{"compound": "Mg3S2Se", "space_group": "R3m", "method": "r2SCAN+SOC", "atomic volume [Å^3/atom]": 23.8}
{"compound": "C6H6Se4", "space_group": "P21", "system": "under an applied pressure of 2 GPa", "method": "rVV10", "atomic volume [Å^3/atom]": 12.5}
{"compound": "Ta3FeCo7Sn", "space_group": "R3m", "system": "under an applied pressure of 6 GPa", "method": "MACE-MPA-0 (machine-learned potential)", "atomic volume [Å^3/atom]": 12.6}
{"compound": "VAu3", "space_group": "Pm-3m", "method": "DFT-r2SCAN", "atomic volume [Å^3/atom]": 17.1}
{"compound": "C4H6S", "space_group": "C2/c", "method": "rVV10", "remark": "doubtful: two programs disagree under rVV10", "atomic volume [Å^3/atom]": 10.2}
{"compound": "SrO2", "space_group": "I4/mmm", "system": "+2% uniaxial strain along [100]", "observed": "unstrained SrO2 (I4/mmm): volume 13.76 Å³/atom (diffraction)", "method": "DFT (LDA)", "atomic volume [Å^3/atom]": 13.3}
{"compound": "W2MoSe4Te2", "space_group": "P3m1", "method": "SevenNet-0+D3(BJ) (machine-learned potential)", "atomic volume [Å^3/atom]": 21.9}
{"compound": "Ru6Al5Sn", "space_group": "Cmmm", "method": "DFT-r2SCAN", "atomic volume [Å^3/atom]": 13.8}
{"compound": "CO2", "space_group": "P42/mnm", "system": "at 6 GPa", "observed": "CO2 (Pa-3) at ambient pressure: volume 14.82 Å³/atom (150 K, diffraction)", "method": "r2SCAN+D3(BJ)", "atomic volume [Å^3/atom]": 10.7}
{"compound": "MgScNO", "space_group": "Pbcm", "system": "under an applied pressure of 1.5 GPa", "method": "PET-MAD-S 1.6 (machine-learned potential)", "atomic volume [Å^3/atom]": 12.1}
{"compound": "C5H6O2", "space_group": "P21/c", "system": "at 1.5 GPa", "observed": "C5H6O2 (P21/c) at ambient pressure: volume 9.14 Å³/atom (163 K, diffraction)", "method": "HSE06+D3(BJ)", "atomic volume [Å^3/atom]": 8.0}
{"compound": "ordered In0.25Ga0.75Sb0.75As0.25", "space_group": "R3m", "method": "DFT-r2SCAN", "atomic volume [Å^3/atom]": 28.8}
{"compound": "C4H3N3", "space_group": "Pc", "observed": "volume 10.74 Å³/atom (158 K, diffraction)", "method": "r2SCAN+D3(BJ)", "atomic volume [Å^3/atom]": 10.4}
{"compound": "Ru5Ni2Sn4", "space_group": "P3m1", "method": "DFT-r2SCAN", "atomic volume [Å^3/atom]": 16.2}
{"compound": "MnPtCu2", "space_group": "I4/mmm", "system": "spins parallel", "method": "DFT-PBEsol", "atomic volume [Å^3/atom]": 12.8}
{"compound": "CuPt-ordered GaP0.5As0.5", "space_group": "R3m", "method": "CHGNet 0.3.0 (machine-learned potential)", "atomic volume [Å^3/atom]": 22.0}